First-principles data

B3PAs2 (Imm2), +0.8% biaxial strain in the (100) plane by rev-vdW-DF2 (remark: without LO-TO splitting) → ω_max(Γ) 744 cm-1
Se (P3121), -1% biaxial strain in the (0001) plane by PBE+D3(BJ) → strain-induced change in total energy 0.588 meV atom⁻¹, average in-plane stress (tensile positive) -0.327 GPa
Hg2SSe (P3m1), on the lattice of Cd2SSe by GGA-PBEsol (remark: without LO-TO splitting) → ω_max(Γ) 279 cm-1
WHfO4 (Cmmm), biaxially strained by +1.2% in the (001) plane by MACE-MPA-0 (machine-learned potential) (remark: doubtful: it relaxed to a cell whose proportions differ from the given one's by over 8%) → volume 12.9 Å³/atom
GeSi2N4 (P2_1/m) by GFN1-xTB (tight binding) → electron effective mass m* 1.00 m_0
hexagonal lanthanum chloride by LDA → volume 24.8 Å³/atom
Zr2GeSiO8 (R3m), at 3 GPa by GGA-PBE → calculated energy band gap 4.67 eV
Ga2AlN3 (P3m1) by GW (G₀W₀@PBE) → calculated direct band gap 3.631 eV; vs experimental value: Ga2AlN3 (alloy, P63mc): band gap = 4.09 eV (film, photoluminescence peak)
KNiPS4 (P4_2/mnm), biaxially strained by +2% in the (001) plane by r²SCAN → (001) out-of-plane strain -1.456 %
Al3P2Sb (P3m1) by SevenNet-0 (machine-learned potential) → volume 23.3 Å³/atom
LaNi2P2 (I4/mmm) by GGA-PBE → lattice parameter a 4.010 Å, unit cell dimension c 9.653 Å, density ρ 6.809 g cm⁻³, average distance from each atom to its closest neighbor 2.470 Å; vs experimental value: a = 4.007, c = 9.632 Å (295 K, X-ray diffraction)
SnSe (Fm-3m), on the lattice of PbSe by GGA-PBE → average distance from each atom to its closest neighbor 3.109 Å, mean distance d_avg of the 6 nearest atoms from the Sn site 3.109 Å